DFT results

* SrNi₃B (Imma, no. 74), (011)-oriented surface, spin-paired calculation: r2SCAN+rVV10 surface energy per unit area 1.34 J/m2
* SrCu₉Si₄ (I4/mcm, no. 140), (114)-oriented surface: r2SCAN surface energy per unit area 1.45 J/m2
* Mn₃ReO₆ (Pc, no. 7): r2SCAN formation energy -1.85 eV/atom
* Cs₃K (P6₃/mmc, no. 194), (101̄0)-oriented surface: r2SCAN+rVV10 surface energy per unit area 0.10 J/m2
* Cs₂UF₇ (P2₁/c, no. 14): r2SCAN+rVV10 (remark: the magnetic order is undecided) net spin moment 0.10 μB per atom
* HfCrSi (Pnma, no. 62), (110)-oriented surface: r2SCAN WF 4.03 eV
* LaRh3Zn2 (P6/mmm): r2SCAN bulk modulus 146 GPa
* Cu₈Ge₃ (C2/m, no. 12): r2SCAN+rVV10 calculated VBM–CBM gap 0.00 eV
* NdTh₂N₃ (Fddd, no. 70): r2SCAN (remark: 4f levels left out) calculated VBM–CBM gap 0.00 eV
* SrMgF4 (Cmc21): HSE06 calculated VBM–CBM gap 9.21 eV
* η-Nb₃Ni₂Si: PBEsol bulk modulus 203 GPa
* CaBi₂Ta₂O₉ (Cmc2₁, no. 36): r2SCAN density 8.54 g cm⁻³, ΔE vs. competing phases -25 meV/atom, cohesive energy (E_coh) 6.02 eV/atom
* Hf₂In₄Ga (P4/mbm, no. 127): r2SCAN net spin moment 0.00 μB per atom
* Y2O2(O2) (C2/m): HSE06 cell volume per atom 12.8 Å3/atom; vs measured: Y2O2(O2) (P21/c): volume = 17.16 Å³/atom (diffraction)
* Rb₂Pb₄O₇ (P1̄, no. 2), (11̄0)-oriented surface: r2SCAN surface energy per unit area 0.47 J/m2
* CuAg₂₄Sn₇ (Imm2, no. 44): r2SCAN net spin moment 0.00 μB per atom
* CsHg₂Br₅ (P2₁/m, no. 11): r2SCAN+rVV10 net spin moment 0.00 μB per atom
* Pr₃Ni₄Ge₄ (Immm, no. 71): r2SCAN (remark: 4f levels left out) calculated VBM–CBM gap 0.00 eV
* VNi₂Ir (P4/mmm, no. 123): PBEsol bulk modulus 276 GPa
* Pb₇ZnGa₁₆Te₁₆Se₁₆ (P1, no. 1): HSEsol density 6.14 g cm⁻³, ΔE vs. competing phases 47 meV/atom
* Mg₂Co₃Si (P6₃/mmc, no. 194), (101̄1)-oriented surface: r2SCAN surface energy per unit area 1.83 J/m2
* hexagonal Fe₃Sn, double counting: fixed, kelvin: 600: r2SCAN+DMFT at 600 K with a fixed double counting, paramagnetic energy gap from paramagnetic DMFT 0.0 eV, largest persistent on-site moment along one axis in the paramagnetic DMFT solution 1.80 Bohr magnetons, largest DMFT instantaneous local moment m_inst along the spin quantisation axis 2.35 Bohr magnetons
* LiSb3O8 (P21/c), (110) surface: r2SCAN (remark: may be polar) surface energy per unit area 1.53 J/m2
* Sr₅Tl₃ (I4/mcm, no. 140): r2SCAN formation energy -0.41 eV/atom
* Y₅Mo₂O₁₂ (C2, no. 5): r2SCAN+U calculated minimum direct band gap 1.25 eV
* Sc2Ti2O7 (C2/m), Cu on Sc's site: the study of a defect (r2SCAN, against HSE06's band edges) defect formation energy at mid-gap under the most favorable growth conditions 1.16 eV
* Th₂Ge (I4/mcm, no. 140), (110)-oriented surface: r2SCAN+rVV10 surface energy per unit area 1.67 J/m2
* Ta₈Fe (R3̄, no. 148): r2SCAN formation energy 0.05 eV/atom
* Cu₈SnS₆ (Pmn2₁, no. 31): HSE06 formation energy -0.29 eV/atom
* Pd₅GeSb (P4/mmm, no. 123): r2SCAN+rVV10 formation energy -0.46 eV/atom
* LiMgPdSb (F4̄3m, no. 216), compare: mixture: LDA against the same mixture relaxed again LDA energy relative to the mixture of competing phases 55 meV/atom
* Zr₂₇Ti₂₆C₅₄P (P1̄, no. 2), spin-paired calculation: r2SCAN calculated VBM–CBM gap 0.00 eV